Ta5Co4Mo (P4/mmm, No. 123) by EAM (force field) -> lowest optical-branch frequency at the BZ center (negative for an imaginary mode) 51.80 cm-1
AuBr3 (P21/c), on the lattice of AuCl3 by GW (G0W0@r2SCAN) -> computed Eg (direct) 1.430 eV
red lead (Pbam, No. 55), -0.5% [100] uniaxial strain by DFT-PBEsol -> me* 0.58 m_0
InAl7As7P (Cm, No. 8) by DFT-HSE06 -> computed bandgap energy 2.03 eV
WNi3 (P63/mmc, No. 194), under biaxial strain of +3.6% in the (11-20) plane by MEAM (force field) -> E(ε) − E(0) 42.85 meV atom⁻¹, mean in-plane stress σ∥ (positive = tensile) 16.34 GPa
CsRbPdSi2 (P3m1, No. 156) by DFT (LDA) -> volume per atom 39.4 Å³ per atom
MoAl5 (P6322, No. 182) by DFT-r2SCAN -> volumetric mass density 4.223 g cm⁻³, average nearest-neighbour interatomic distance 2.739 Å, unit-cell parameter a 4.871 Å, length of lattice vector c 8.836 Å, closest interatomic contact involving molybdenum 2.736 Å [expt.: a = 4.912, c = 8.86 Å (diffraction); MoAl5 (phase not stated): density = 3.981 g/cm³ (X-ray)]
NbRu2Al6 (Fmmm, No. 69) by DFT-PBEsol -> volume per atom 14.7 Å³ per atom